DFT results

Crystal & Space group & System & Theory & Average volume per atom [A^3/atom] & expt. \\
\hline
Ag12Sn3Sb & Pmm2 & -3% uniaxial strain along [100] & MACE-MPA-0 (machine-learned potential) & 19 & - \\
wurtzite GaAs & P6$_3$mc, hexagonal & biaxially strained by -0.75% in the (0001) plane & PET-OMAD-S (machine-learned potential) & 22 & unstrained GaAs (F-43m): volume 22.59 Å³/atom (diffraction) \\
Ga$_6$P$_5$As & P3m1, trigonal & biaxially strained by +2% in the (0001) plane & PET-OMAD-S (machine-learned potential) & 21 & - \\
As$_4$SeO & Pc, monoclinic & pressure: 1 GPa & r²SCAN+D3(BJ) & 20 & - \\